PBEsol run on NaBiS2 (sodium bismuth sulfide) [#43], (0 1 0) facet, slab thickness = 8.7 Å finished: calculated bandgap energy = 0.89 eV [experiment: NaBiS2 (alloy, Fm-3m): band gap 1.4 eV (nanostructure, optical absorption)]
HSE06 run on galena (lead sulfide) [#225], (0 0 1) facet, slab thickness = 9.0 Å finished: calculated bandgap energy = 1.54 eV [experiment: bulk PbS (Fm-3m): band gap 0.41 eV (direct)]
vdW-DF run on Ni6Co [#12], (1 0 0) facet, slab thickness = 14.9 Å finished: calculated bandgap energy = 0.00 eV
r²SCAN run on Si5C [#119], (1 0 0) facet, d_slab = 3.6 Å, hydrogen termination finished: calculated bandgap energy = 1.15 eV
PBE run on HfTiO4 (hafnium titanate) [#119], (1 0 0) facet, slab thickness = 7.8 Å finished: calculated bandgap energy = 2.96 eV [experiment: HfTiO4 (orthorhombic, Pbcn): optical gap 3.42 eV (nanostructure, nanocrystalline sputtered film, allowed indirect transition, optical transmission)]
PBE+D2 run on Ge3Sn2SiN8 [Pm] finished: calculated bandgap energy = 1.26 eV
HSE06@PBE run on β-indium monoselenide, nanosheet, 1-layer slab finished: calculated bandgap energy = 2.32 eV [experiment: InSe (P63/mmc): band gap 1.34 eV (as the energy of the lowest free exciton, at 17 K, by optical absorption, on a single crystal)]
LDA run on Zn4SSe2Te [#156], (11-20) facet, slab thickness = 8.0 Å finished: calculated bandgap energy = 2.16 eV
BLYP run on FePbGeTaO6 [#216] finished: calculated bandgap energy = 0.33 eV
r²SCAN run on Ag, (001) film, about 10 Å thick finished: calculated bandgap energy = 0.00 eV
vdW-DF-C09 run on hcp Ni [P63/mmc], (0001) surface, 16.1 Å film finished: calculated bandgap energy = 0.00 eV [experiment: bulk Ni (Fm-3m): band gap 0 eV (a metal, no gap)]
r2SCAN+D3(BJ) run on ZnHgSe2 [#186] finished: calculated bandgap energy = 0.29 eV
PBE run on Mo2W5 [#12], (0 0 1) facet, slab thickness = 10.5 Å finished: calculated bandgap energy = 0.00 eV
HSE06@PBE run on Ge2N2O [#36] finished: calculated bandgap energy = 3.97 eV
PBE0@PBE run on GaInS2 [#160] finished: calculated bandgap energy = 2.26 eV
MS2 run on AsSbBrCl2I3, nanosheet finished: calculated bandgap energy = 3.14 eV